formula; space group; case; method; remark; highest Γ-point phonon frequency [cm^-1]; lab value
rhombohedral AlSc5YN7; R3m; -3% uniaxial strain along [1-100], other dimensions held; MACE-MPA-0 (machine-learned potential); without LO-TO splitting; 673; -
cubic ordered Hf0.25Ti0.75P; Pm-3m; -; DFT (PBEsol); without LO-TO splitting; 405; -
Ti2GaN; R3m; -; DFT-LDA; without LO-TO splitting; 632; -
tetragonal Ga2Ba3O6; I4/mmm; -; DFT (PBEsol); without LO-TO splitting; 583; -
tetragonal Cu2MgCa3; P4/mmm; +0.5% biaxial strain in the (100) plane; hybrid DFT (HSE06); without LO-TO splitting; 193; -
tetragonal Zn4Cu6VTa; I4/mmm; at 15 GPa; DFT (PBEsol); without LO-TO splitting; 318; -
GdScO2; R-3m; -; DFT (r2SCAN); without LO-TO splitting; 633; -
trigonal ordered Sn0.5Ge0.5; P3m1; +0.75% biaxial strain in the (11-20) plane; GFN1-xTB (tight binding); without LO-TO splitting; 261; -
trigonal HfRb2F6; P-3m1; -; DFT (r2SCAN); without LO-TO splitting; 589; -
orthorhombic CuAg7; Fmmm; -; DFT (PBEsol); without LO-TO splitting; 188; -
GaAl3PAs3; Amm2; +3% biaxial strain in the (001) plane; DFT (r2SCAN); without LO-TO splitting; 394; -
orthorhombic VTi3Si4; Pmmm; -; PET-OMat-S (machine-learned potential); without LO-TO splitting; 398; -
Nb5Ni; Cmmm; -1% biaxial strain in the (001) plane; DFT (PBEsol); without LO-TO splitting; 255; -
tetragonal Ag3Au4; I4/mmm; -; DFT (r2SCAN); without LO-TO splitting; 157; -
trigonal GaBNP; P3m1; at 2 GPa; DFT (PBEsol); without LO-TO splitting; 895; -
tetragonal Bi2O2Se; I4/mmm; +1% biaxial strain in the (100) plane; DFT (r2SCAN); without LO-TO splitting; 430; -
scheelite-type LuAsO4; -; on the lattice of LuVO4; DFT (r2SCAN); without LO-TO splitting; 815; unstrained LuAsO4 (I41/amd): highest zone-centre phonon = 905 cm⁻¹ (polarised Raman)
InGaP2O8; C2; -; PBE0; without LO-TO splitting; 1195; -
orthorhombic Nb6TaTi; Amm2; -; hybrid DFT (HSE06); without LO-TO splitting; 225; -
tetragonal Ca2Rb2AsSb; P4mm; -; DFT (PBEsol); without LO-TO splitting; 208; -
trigonal SnAuAs; P3m1; -; SevenNet-l3i5 (machine-learned potential); without LO-TO splitting; 114; -
HfSSe; P-3m1; -; HSE06+D3(BJ); without LO-TO splitting; 336; -
chalcopyrite CdSnAs2; I-42d; -; DFT-LDA; without LO-TO splitting; 227; -
monoclinic ZnHgCdMgTe4; Pm; -; DFT (PBEsol); without LO-TO splitting; 248; -
wolframite-type MoMgO4; P2/c; -; vdW-DF3-opt2; without LO-TO splitting; 878; -
rhombohedral LiAg3S2; R-3m; -; DFT (PBEsol); without LO-TO splitting; 510; -
rhombohedral Cd4ZnS2Te3; R3m; -; PET-MAD-S 1.6 (machine-learned potential); without LO-TO splitting; 300; -
tetragonal In2Pd3; I4/mmm; on the lattice of Pd3Al2; DFT (PBEsol); without LO-TO splitting; 242; -
trigonal ordered Ga0.5Al0.5N; P3m1; at 12 GPa; DFT (PBEsol); without LO-TO splitting; 750; -
hexagonal Cu3Ni2Mg; P6/mmm; -; hybrid DFT (HSE06); without LO-TO splitting; 340; -
Pd4InGaAl4; C2/m; -2% uniaxial strain along [001]; CHGNet 0.3.0 (machine-learned potential); "doubtful: it relaxed to a cell whose proportions differ from the given one's by over 8%; without LO-TO splitting"; 243; -
GdFe2; F-43m; -; DFT (r2SCAN); "doubtful; without LO-TO splitting"; 191; -